| Formula | Space group | Case | Functional | Result | measured |
|---|---|---|---|---|---|
| SrRuNbO6 | P-31m | - | r²SCAN | largest atomic moment 1.41 μB; magnetisation 0.00 T | - |
| tetragonal Sn2AuSc2Li | I-42d, tetragonal | - | r²SCAN | shear modulus 37.9 GPa; Young's modulus 97 GPa | - |
| monoclinic AlRbAs2S5 | C2, monoclinic | - | r2SCAN+rVV10 | density 2.88 g/cm³; energy above competing phases 19 meV/atom; cohesive energy 3.66 eV/atom | - |
| alpha-FeO2H | - | - | r²SCAN | volume 8.7 Å³ per atom | volume = 8.63 Å³/atom (273 K, diffraction) |
| rhombohedral AlLuLa2O6 | R-3, rhombohedral | - | HSE | calculated band gap 6.17 eV | - |
| rhombohedral NbTiBaKO6 | R3m, rhombohedral | - | r²SCAN | density 5.28 g/cm³; cohesive energy 6.19 eV/atom | - |
| monoclinic BeCuTl2Cl6 | P21/m, monoclinic | - | r2SCAN+rVV10 | volume 24.9 Å³ per atom | - |
| trigonal OsLaI | P-3m1, trigonal | compare: mixture | LDA | volume in LDA 30.07 Å³ per atom; formation energy in LDA -0.728 eV per atom | - |
| cubic GaLiSi | F-43m, cubic | - | a learned potential, on a structure that the potential relaxed and DFT didn't | volume by a learned potential, on a structure that it relaxed and DFT didn't 16.77 Å³ per atom; formation energy by a learned potential, on a structure that it relaxed and DFT didn't -0.220 eV per atom; energy above rivals by a learned potential, on a structure that it relaxed and DFT didn't 5 meV per atom | volume = 18.83 Å³/atom (diffraction) |
| alpha-MgCl2 | - | - | r2SCAN+rVV10 | density 2.38 g/cm³; energy above competing phases -1445 meV/atom; cohesive energy 3.71 eV/atom | density = 2.333 g/cm³ (chloromagnesite, X-ray), cohesive energy = 1032.4 kJ/mol (298 K) |
| hexagonal NbTaLi2O4 | P-6m2, hexagonal | - | r²SCAN | formation energy -2.60 eV per atom | - |
| trigonal Ta2Sr4O9 | P321, trigonal | - | HSE | formation energy -3.07 eV per atom | - |
| Fe3F8 | C2/m | - | r2SCAN+U+rVV10 | largest atomic moment 4.02 μB; magnetisation 0.50 T; lead of parallel spins over the best other order -35 meV per magnetic atom | - |
| triclinic Be5Ca4B2N8 | P1, triclinic | spin polarization neglected | GGA-PBE | calculated least direct gap 1.92 eV | - |
| Fe3O4 | I41/amd | double counting: fixed, kelvin: 600 | PBEsol+DMFT at 600 K with a fixed double counting, paramagnetic | paramagnet's gap by DMFT 0.0 eV; paramagnet's largest lasting local moment along one axis by DMFT 4.0 μB; largest instantaneous local moment along one axis by DMFT 4.03 μB | - |
| Cd3SbSe4I | P63mc | - | r2SCAN+D4 | net magnetic moment 0.00 μB per atom | - |